Within DFT-PBEsol, PdPbBr6 (palladium lead bromide) [R-3m] is found to have a mean atomic volume of 33.0 Å3/atom. NaNCO [R-3] was studied in AM05, where its mean atomic volume equals 19.1 Å3/atom. the Ta-Rh-Sn compound TaRhSn [F-43m] was studied in DFT-PBEsol, where its mean atomic volume equals 19.1 Å3/atom. In4SiO8 [C2/m] was studied in SG4, where its mean atomic volume equals 12.9 Å3/atom. Within MACE-MPA-0 (machine-learned potential), the Ti-Nb-Zn compound TiNbZn4 [F-43m] is found to have a mean atomic volume of 15.3 Å3/atom. the Mg-Cd-Sc-Zn compound MgCd2Sc6Zn3 [Cmmm] was studied in PET-MAD-S 1.6 (machine-learned potential), where its mean atomic volume equals 20.4 Å3/atom. Within DFT-PBEsol, Sc2Te [P63/mmc] is found to have a mean atomic volume of 25.1 Å3/atom. SrAsH [P21/m] (-0.8% biaxial strain in the (010) plane) was studied in LAK, where its mean atomic volume equals 22.9 Å3/atom. InAl2NAs2 [P3m1] (-1.5% biaxial strain in the (0001) plane) was studied in vdW-DF3-opt2, where its mean atomic volume equals 20.0 Å3/atom. quaternary Heusler MnCoNiAl was studied in DFT-HSE06, where its mean atomic volume equals 12.1 Å3/atom. Within SCAN, Ca2IrAgC (calcium iridium silver carbide) [P4/mmm] is found to have a mean atomic volume of 19.9 Å3/atom. Within HSEsol, NbP [Cmcm] is found to have a mean atomic volume of 14.8 Å3/atom. Within PET-MAD-S 1.6 (machine-learned potential), Cu2Se (copper selenide) [Pn-3m] is found to have a mean atomic volume of 23.2 Å3/atom. As measured, Cu2Se (F-43m) has a volume of 16.60 Å³/atom (diffraction). SnC5Si2 [Amm2] was studied in DFT-PBEsol, where its mean atomic volume equals 12.7 Å3/atom. cubic CdSe [F-43m] was studied in r2SCAN+rVV10, where its mean atomic volume equals 28.5 Å3/atom. In experiments on CdSe (P63mc), the volume is 28.05 Å³/atom (diffraction). Within DFT-r2SCAN, VO2F [Imma] is found to have a mean atomic volume of 12.4 Å3/atom. Within optB88-vdW, α-SnO is found to have a mean atomic volume of 19.2 Å3/atom. In the lab, it shows a volume of 17.46 Å³/atom (diffraction). alpha-SnS [Pnma] (+3% biaxial strain in the (100) plane) was studied in BLYP (remark: doubtful: it relaxed to a cell whose proportions differ from the given one's by over 8%), where its mean atomic volume equals 32.6 Å3/atom. Measurements on unstrained SnS (Pnma) find a volume of 24.31 Å³/atom (diffraction). the Co-Pt-Ni-Al compound Co2PtNiAl2 [P4mm] was studied in DFT-HSE06 (remark: doubtful: the cell isn't fully relaxed), where its mean atomic volume equals 12.4 Å3/atom. Within optPBE-vdW, CdI2-type NiO2 (under uniaxial strain of -0.75% in the [1-100] direction) is found to have a mean atomic volume of 10.2 Å3/atom. Within DFT-PBEsol, LiO (lithium oxide) [P-6m2] is found to have a mean atomic volume of 8.2 Å3/atom. Experimentally, LiO (P63/mmc) has a volume of 8.37 Å³/atom (diffraction). Within non-SCC DFTB (tight binding), orthorhombic tridymite (SiO2) [C222_1] ((001) biaxial strain, ε = -1%) is found to have a mean atomic volume of 13.6 Å3/atom. When unstrained SiO2 (C2221) is measured, the volume is 15.08 Å³/atom (diffraction). Within PET-MAD-S 1.6 (machine-learned potential), RaIn2H6 (radium indium hydride) [R3m] is found to have a mean atomic volume of 21.8 Å3/atom. Within DFT-PBEsol, Ga3P2As [P3m1] ((0001) biaxial strain, ε = +3%) is found to have a mean atomic volume of 21.9 Å3/atom.